Computed values

## vacant triply coordinated oxygen site next to one Nb and one Mg atom in HfO2 with Δμ(O) set to −4 eV
VASP (PBEsol, Makov-Payne) results
first-electron trap depth: 1.43 eV
first-electron relaxation energy: 0.866 eV
photoionization energy of the first trapped electron: 2.30 eV
effective U: 0.453 eV
binding energy: 1.64 eV

## La5I [P-3m1]
DFT (r2SCAN) results
mean atomic volume: 38.0 A^3/atom

## pyroxene-type GaBiO3
hybrid DFT (HSE06) results
calculated smallest direct gap: 3.17 eV

## CeFeGe3 (cerium iron germanide) [I4mm, tetragonal]
DFT (r2SCAN) results
E_f: -0.42 eV/atom

## rhombohedral YOF [R-3m]
r2SCAN+D4 results
E_f: -4.25 eV/atom
experiment: formation enthalpy -4.266 eV/atom (powder, 298 K, oxide melt drop solution calorimetry)

## HfBePb intermetallic [Cmcm, orthorhombic]
r2SCAN+rVV10 results
net magnetic moment μ: 0.00 μ_B/atom

## ThRu2B2 [Fddd]
DFT (r2SCAN) results
mean atomic volume: 14.9 A^3/atom

## U2Mo3Ge4 (uranium molybdenum germanide) [P2_1/c, monoclinic]
DFT (r2SCAN) results
net magnetic moment μ: 0.49 μ_B/atom

## Sc2RhGa intermetallic [P4/mmm, tetragonal], (001) face
RPBE results
DFT-RPBE adsorption energy E_ads of N: -2.42 eV

## BaScSn intermetallic [P4/nmm, tetragonal]
DFT (r2SCAN) results
net magnetic moment μ: 0.00 μ_B/atom

## Pt5Si2 (platinum silicide) [C2/c, monoclinic], (100) face
DFT (r2SCAN) results
surface energy γ: 1.57 J/m²

## SrRh2B2 (strontium rhodium boride) [Fddd, orthorhombic]
DFT (r2SCAN) results
E_f: -0.65 eV/atom